{"formula": "tetragonal calcium metatantalate", "sg": "P4₂/mnm, tetragonal", "xc": "DFT (PBE)", "unit cell dimension a [angstrom]": 4.913, "lattice parameter c [angstrom]": 9.632, "ρ_calc [g/cm³]": 7.113, "avg. NN distance rNN [angstrom]": 2.035, "minimum distance from Ta to its nearest neighbors [angstrom]": 2.003, "longest Ta–neighbour distance in the first coordination sphere [angstrom]": 2.021}
{"formula": "tetragonal Ba₂FeSnO₆", "sg": "P4/mmm, tetragonal", "xc": "DFT (PBEsol)", "unit cell dimension a [angstrom]": 4.053, "lattice parameter c [angstrom]": 7.977, "ρ_calc [g/cm³]": 6.910, "avg. NN distance rNN [angstrom]": 2.126, "minimum distance from Sn to its nearest neighbors [angstrom]": 2.026, "longest Sn–neighbour distance in the first coordination sphere [angstrom]": 2.120}
{"formula": "FeB-type hafnium monosilicide", "case": "-0.5% axial strain in the [100] direction", "xc": "DFT (PBE)", "unit cell dimension a [angstrom]": 6.863, "unit-cell parameter b [angstrom]": 3.800, "lattice parameter c [angstrom]": 5.249, "ρ_calc [g/cm³]": 10.02, "avg. NN distance rNN [angstrom]": 2.592, "minimum distance from Hf to its nearest neighbors [angstrom]": 2.710, "experimental value": "HfSi (Pnma): a = 6.889, b = 3.772, c = 5.223 Å (diffraction, on the paper's own axes); unstrained HfSi (Pnma): density = 10.28 g/cm³ (X-ray)"}
{"formula": "trigonal BaMg₂P₂", "sg": "P3̄m1, trigonal", "case": "(0001) biaxial strain, ε = +0.75%", "xc": "DFT (PBEsol)", "unit cell dimension a [angstrom]": 4.374, "lattice parameter c [angstrom]": 7.468, "ρ_calc [g/cm³]": 3.326, "avg. NN distance rNN [angstrom]": 2.748, "minimum distance from Ba to its nearest neighbors [angstrom]": 3.246, "longest Ba–neighbour distance in the first coordination sphere [angstrom]": 3.246, "experimental value": "unstrained BaMg2P2 (P-3m1): a = 4.367 Å (powder, Guinier X-ray diffraction)"}
{"formula": "monoclinic Mg₂GeSiN₄", "sg": "Pc, monoclinic", "case": "under an applied pressure of 5 GPa", "xc": "DFT (PBEsol)", "unit cell dimension a [angstrom]": 5.033, "unit-cell parameter b [angstrom]": 5.334, "lattice parameter c [angstrom]": 8.205, "ρ_calc [g/cm³]": 3.912, "avg. NN distance rNN [angstrom]": 1.829, "minimum distance from Mg to its nearest neighbors [angstrom]": 2.036}
{"formula": "rhombohedral Zn₃InAlO₆", "sg": "R3m, rhombohedral", "xc": "DFT (PBEsol)", "unit cell dimension a [angstrom]": 3.298, "lattice parameter c [angstrom]": 41.71, "ρ_calc [g/cm³]": 5.501, "avg. NN distance rNN [angstrom]": 1.976, "minimum distance from O to its nearest neighbors [angstrom]": 1.922, "longest O–neighbour distance in the first coordination sphere [angstrom]": 2.172}
{"formula": "triclinic Ba₃SrMo₄O₁₆", "sg": "P1, triclinic", "case": "(010) biaxial strain, ε = -0.75%", "xc": "r2SCAN meta-GGA", "unit cell dimension a [angstrom]": 5.522, "unit-cell parameter b [angstrom]": 7.448, "lattice parameter c [angstrom]": 10.73, "ρ_calc [g/cm³]": 4.897, "avg. NN distance rNN [angstrom]": 1.923, "minimum distance from Sr to its nearest neighbors [angstrom]": 2.595}
{"formula": "trigonal ordered CdS₀.₂₅Se₀.₇₅", "sg": "P3m1, trigonal", "xc": "r2SCAN meta-GGA", "unit cell dimension a [angstrom]": 4.298, "lattice parameter c [angstrom]": 14.02, "ρ_calc [g/cm³]": 5.320, "avg. NN distance rNN [angstrom]": 2.614}
{"formula": "orthorhombic NdMnAl₄", "sg": "Cmcm, orthorhombic", "xc": "DFT (PBE)", "unit cell dimension a [angstrom]": 4.170, "unit-cell parameter b [angstrom]": 16.17, "lattice parameter c [angstrom]": 6.651}
{"formula": "tetragonal YH₂F", "sg": "P4/mmm, tetragonal", "xc": "DFT (PBEsol)", "unit cell dimension a [angstrom]": 4.239, "lattice parameter c [angstrom]": 4.299, "ρ_calc [g/cm³]": 2.363, "avg. NN distance rNN [angstrom]": 2.127, "minimum distance from H to its nearest neighbors [angstrom]": 2.119, "longest H–neighbour distance in the first coordination sphere [angstrom]": 2.119}
{"formula": "4H-zinc sulfide", "case": "(0001) biaxial strain, ε = -1.6%", "xc": "DFT (PBEsol)", "unit cell dimension a [angstrom]": 3.726, "lattice parameter c [angstrom]": 12.53, "ρ_calc [g/cm³]": 4.298, "avg. NN distance rNN [angstrom]": 2.301, "minimum distance from Zn to its nearest neighbors [angstrom]": 2.301, "longest Zn–neighbour distance in the first coordination sphere [angstrom]": 2.316, "experimental value": "unstrained ZnS (4H, P63mc): a = 3.81, c = 12.45 Å; unstrained ZnS (wurtzite, P63mc): density = 4088 kg/m³, or 4.088 g/cm³ (298 K)"}
{"formula": "monoclinic Co₂GeS₂Se", "sg": "P2₁, monoclinic", "case": "(010) biaxial strain, ε = -1.2%", "xc": "DFT (PBEsol)", "unit cell dimension a [angstrom]": 5.455, "unit-cell parameter b [angstrom]": 5.543, "lattice parameter c [angstrom]": 5.464, "ρ_calc [g/cm³]": 6.708, "avg. NN distance rNN [angstrom]": 2.226, "minimum distance from Se to its nearest neighbors [angstrom]": 2.295}
{"formula": "monoclinic Ti₄V₂Ag₃O₁₃", "sg": "C2/m, monoclinic", "xc": "PBE+U", "unit cell dimension a [angstrom]": 15.02, "unit-cell parameter b [angstrom]": 3.755, "lattice parameter c [angstrom]": 9.630, "lattice angle β of the conventional cell [degrees]": 102.8}
{"formula": "Cr4OS3Br4", "sg": "Pmm2", "xc": "rev-vdW-DF2", "unit cell dimension a [angstrom]": 3.442, "unit-cell parameter b [angstrom]": 4.588, "lattice parameter c [angstrom]": 16.07, "ρ_calc [g/cm³]": 4.186, "avg. NN distance rNN [angstrom]": 2.347}
{"formula": "trigonal In₂B₅AlN₈", "sg": "P3m1, trigonal", "case": "(0001) biaxial strain, ε = +2%", "xc": "DFT (PBE)", "unit cell dimension a [angstrom]": 2.919, "lattice parameter c [angstrom]": 19.51, "ρ_calc [g/cm³]": 4.876, "avg. NN distance rNN [angstrom]": 1.650, "minimum distance from N to its nearest neighbors [angstrom]": 1.480, "longest N–neighbour distance in the first coordination sphere [angstrom]": 1.823}
{"formula": "tetragonal sodium lanthanum titanate", "sg": "I4̄2m, tetragonal", "case": "-1.5% axial strain in the [001] direction", "xc": "DFT (PBEsol)", "unit cell dimension a [angstrom]": 5.430, "lattice parameter c [angstrom]": 7.680, "ρ_calc [g/cm³]": 5.186, "avg. NN distance rNN [angstrom]": 2.044, "minimum distance from Ti to its nearest neighbors [angstrom]": 1.920, "longest Ti–neighbour distance in the first coordination sphere [angstrom]": 1.953}
{"formula": "tetragonal ordered Hg₀.₂₅Zn₀.₇₅S", "sg": "P4̄m2, tetragonal", "case": "(001) biaxial strain, ε = -2.4%", "xc": "DFT (PBEsol)", "unit cell dimension a [angstrom]": 3.764, "lattice parameter c [angstrom]": 11.41, "ρ_calc [g/cm³]": 5.392, "avg. NN distance rNN [angstrom]": 2.336, "minimum distance from S to its nearest neighbors [angstrom]": 2.306, "longest S–neighbour distance in the first coordination sphere [angstrom]": 2.518}
{"formula": "orthorhombic Ni₃AgCu₂Sn₂", "sg": "Cmmm, orthorhombic", "case": "(100) biaxial strain, ε = +0.8%", "xc": "DFT (PBE)", "unit cell dimension a [angstrom]": 7.861, "unit-cell parameter b [angstrom]": 14.79, "lattice parameter c [angstrom]": 4.008, "ρ_calc [g/cm³]": 9.243, "avg. NN distance rNN [angstrom]": 2.636, "minimum distance from Sn to its nearest neighbors [angstrom]": 2.595}
{"formula": "orthorhombic TaMnB₂", "sg": "Amm2, orthorhombic", "xc": "DFT (PBEsol)", "unit cell dimension a [angstrom]": 3.025, "unit-cell parameter b [angstrom]": 3.157, "lattice parameter c [angstrom]": 8.142, "ρ_calc [g/cm³]": 11.00, "avg. NN distance rNN [angstrom]": 2.035, "minimum distance from B to its nearest neighbors [angstrom]": 1.795}
{"formula": "calcite-type aluminum orthoborate", "case": "(0001) biaxial strain, ε = -1.5%", "xc": "DFT (PBEsol)", "unit cell dimension a [angstrom]": 4.410, "lattice parameter c [angstrom]": 13.85, "ρ_calc [g/cm³]": 3.665, "avg. NN distance rNN [angstrom]": 1.482, "minimum distance from Al to its nearest neighbors [angstrom]": 1.908, "longest Al–neighbour distance in the first coordination sphere [angstrom]": 1.908, "experimental value": "unstrained AlBO3 (R-3c): a = 4.464, c = 13.745 Å (diffraction)"}
{"formula": "orthorhombic Y₂Zr₃Al₃", "sg": "Amm2, orthorhombic", "case": "(010) biaxial strain, ε = -2%", "xc": "DFT (PBE)", "unit cell dimension a [angstrom]": 4.907, "unit-cell parameter b [angstrom]": 6.683, "lattice parameter c [angstrom]": 10.85, "ρ_calc [g/cm³]": 4.971, "avg. NN distance rNN [angstrom]": 2.924, "minimum distance from Al to its nearest neighbors [angstrom]": 2.776}
{"formula": "orthorhombic barium titanate", "sg": "Amm2, orthorhombic", "case": "(001) biaxial strain, ε = -2.4%", "xc": "DFT (PBEsol)", "unit cell dimension a [angstrom]": 3.866, "unit-cell parameter b [angstrom]": 5.547, "lattice parameter c [angstrom]": 5.788, "ρ_calc [g/cm³]": 6.239, "avg. NN distance rNN [angstrom]": 2.057, "minimum distance from O to its nearest neighbors [angstrom]": 1.866, "experimental value": "BaTiO3 (Amm2): a = 3.99, b = 5.669, c = 5.682 Å (diffraction, on the paper's own axes); unstrained BaTiO3 (phase not stated): density = 5.9 g/cm³ (described as isotropic)"}
{"formula": "Mo4Te3S5", "sg": "Cm", "case": "-1% biaxial strain in the (100) plane", "xc": "PBE+D3(BJ)", "unit cell dimension a [angstrom]": 26.43, "unit-cell parameter b [angstrom]": 3.242, "lattice parameter c [angstrom]": 5.554, "ρ_calc [g/cm³]": 6.556, "avg. NN distance rNN [angstrom]": 2.468, "minimum distance from Mo to its nearest neighbors [angstrom]": 2.378}
{"formula": "TiMoTe₄", "case": "nanosheet", "xc": "DFT (PBEsol)", "unit cell dimension a [angstrom]": 3.278, "unit-cell parameter b [angstrom]": 6.436, "avg. NN distance rNN [angstrom]": 2.730, "vertical distance between the top and bottom atoms [angstrom]": 4.184, "minimum distance from Ti to its nearest neighbors [angstrom]": 2.720, "longest Ti–neighbour distance in the first coordination sphere [angstrom]": 3.278}